Computed values

Ga6AlPSb6 [Imm2], -3% biaxial strain in the (001) plane by r2SCAN+rVV10 → hole mass (harmonic mean over directions) 0.173 m_e, energy relative to the unstrained cell 16.18 meV/atom, mean in-plane stress, positive in tension -3.315 GPa
anatase HfO2 by optB88-vdW → hole mass (harmonic mean over directions) 1.819 m_e
Li2GeBr4 [I4/mmm] by SCAN → hole mass (harmonic mean over directions) 0.145 m_e
InSeS [P21/c] by r2SCAN+D3(BJ) (remark: doubtful) → hole mass (harmonic mean over directions) 1.008 m_e
AuBGeS4 [I-4], on the lattice of AgBGeS4 by DFT (PBEsol) → hole mass (harmonic mean over directions) 1.547 m_e, shear modulus (Hill average) 19.41 GPa, Young's modulus (Hill average) 52.55 GPa, elastic constant C11 86.42 GPa, elastic constant C12 33.72 GPa
iridium nitride IrN2 [P21/c], -0.5% uniaxial strain along [010] by MS1 → hole mass (harmonic mean over directions) 0.404 m_e
AgPbSeF [P4/nmm], +2% biaxial strain in the (001) plane by r2SCAN+rVV10 → hole mass (harmonic mean over directions) 0.597 m_e
C2H6Cd [P21/c], at 2 GPa by r2SCAN+D3(BJ)-ATM → hole mass (harmonic mean over directions) 1.755 m_e
CS2 [P42/mnm], at 1 GPa by HSE06 hybrid DFT (remark: doubtful) → hole mass (harmonic mean over directions) 0.834 m_e
C12H12N2Te2 [P-1], at 4 GPa by r2SCAN+D3(BJ) → hole mass (harmonic mean over directions) 0.803 m_e
Pb3CdSnTe5 [R3m] by r2SCAN meta-GGA → hole mass (harmonic mean over directions) 0.197 m_e
strontium tin titanium oxide SrSn3Ti4O12 [Amm2], -1% uniaxial strain along [010] by SG4 (remark: doubtful) → hole mass (harmonic mean over directions) 0.841 m_e
Ag2Mo2O7 [P-1] by HSE06 hybrid DFT (remark: doubtful) → hole mass (harmonic mean over directions) 2.522 m_e
KPN2 [Fd-3m] by DFT-LDA (remark: doubtful) → hole mass (harmonic mean over directions) 0.682 m_e
C10H8Br2F2N2Pt [P-1], at 0.5 GPa by r2SCAN+D3(BJ) (remark: doubtful) → hole mass (harmonic mean over directions) 4.259 m_e
cesium yttrium mercury selenide CsYHgSe3 [Cmcm], +1.5% uniaxial strain along [010] by r2SCAN meta-GGA → hole mass (harmonic mean over directions) 0.491 m_e, energy relative to the unstrained cell 0.580 meV/atom, uniaxial stress, positive in tension 0.432 GPa
lithium aluminum tungsten oxide LiAlW2O8 [P-3m1] by AM05 (remark: doubtful) → hole mass (harmonic mean over directions) 2.165 m_e
C7H5Br2NO2 [P-1] by rVV10 → hole mass (harmonic mean over directions) 2.881 m_e
In3Ga3P5As [P3m1] by r2SCAN meta-GGA → hole mass (harmonic mean over directions) 0.187 m_e
Tl2PdF3Br [Amm2] by HSE06 hybrid DFT (remark: doubtful) → hole mass (harmonic mean over directions) 1.351 m_e
ZrS3 [P21/m], +4.5% shear strain between [001] and [010] by rev-vdW-DF2 → hole mass (harmonic mean over directions) 0.720 m_e, energy relative to the unstrained cell 2.608 meV/atom, shear stress 0.873 GPa [measured: unstrained ZrS3 (P21/m): hole mass 0.49 m_e (along a, nano-ARPES)]
Se2S [P21], at 2 GPa by r2SCAN+D3(BJ) → hole mass (harmonic mean over directions) 0.794 m_e
strontium gold phosphide Sr2AuP [R3m] by DFT (PBEsol) (remark: doubtful) → hole mass (harmonic mean over directions) 1.591 m_e
scandium mercury antimonide Sc2Hg3Sb4 [P-43m], +3.6% uniaxial strain along [110], other dimensions held by DFT (PBEsol) (remark: doubtful: the gap is so narrow that the bands may be inverted) → hole mass (harmonic mean over directions) 0.114 m_e
lanthanum yttrium oxide LaYO3 [R-3], +0.75% biaxial strain in the (11-20) plane by r2SCAN meta-GGA (remark: doubtful) → hole mass (harmonic mean over directions) 1.522 m_e
Ruddlesden-Popper Sr2TiO4, +1.5% shear strain between [110] and [001] by HSE06 hybrid DFT (remark: doubtful) → hole mass (harmonic mean over directions) 1.448 m_e
sodium cadmium chloride NaCdCl3 [R-3] by HLE17 (remark: doubtful) → hole mass (harmonic mean over directions) 2.724 m_e
2H delafossite AgAlO2, +2.25% shear strain between [0001] and [11-20] by AM05 (remark: doubtful) → hole mass (harmonic mean over directions) 2.901 m_e
Cd2Be2SeTe3 [P3m1] by SCAN+rVV10 → hole mass (harmonic mean over directions) 0.306 m_e
magnesium silver tin sulfide MgAg2SnS4 [P-42m] by DFT-LDA → hole mass (harmonic mean over directions) 0.265 m_e
AgGaP2Se6 [P-31c], +1% biaxial strain in the (0001) plane, other dimensions held by rev-vdW-DF2 (remark: doubtful) → hole mass (harmonic mean over directions) 1.016 m_e
Cs2NaScCl6 double perovskite [Fm-3m], +2% biaxial strain in the (001) plane, other dimensions held by DFT (PBEsol) (remark: doubtful) → hole mass (harmonic mean over directions) 1.786 m_e